Calculated properties

We ran DFT-r2SCAN on CsRbPtCl$_3$Br$_3$ (R3m) and found that its volume is 31.6 Å³ per atom.
We ran PBE+D3(BJ) on InGaSb$_2$ (P3m1) and found that its volume is 31.7 Å³ per atom.
We ran DFT-PBE on SnGeSe4 (I-4) (+0.75% biaxial strain in the (001) plane) and found that its volume is 32.3 Å³ per atom.
When GeSb$_2$Se$_4$ (I$\bar{4}$m2) (at 2 GPa) is calculated with DFT-PBEsol, the volume is 24.6 Å³ per atom.
We ran revTPSS on diamond cubic elemental tin and found that its volume is 35.0 Å³ per atom. In experiments on Sn (Fd-3m), the volume is 34.19 Å³/atom (diffraction).
We ran r2SCAN+rVV10 on La$_3$AlC (Pm$\bar{3}$m) and found that its volume is 28.1 Å³ per atom.
When BaSrCo$_2$F$_8$ (P2$_1$/m) is calculated with PBE+U, the volume is 15.2 Å³ per atom.
We ran DFT-PBEsol on Rb$_2$TaNbO$_6$ (P4/mmm) and found that its volume is 13.1 Å³ per atom.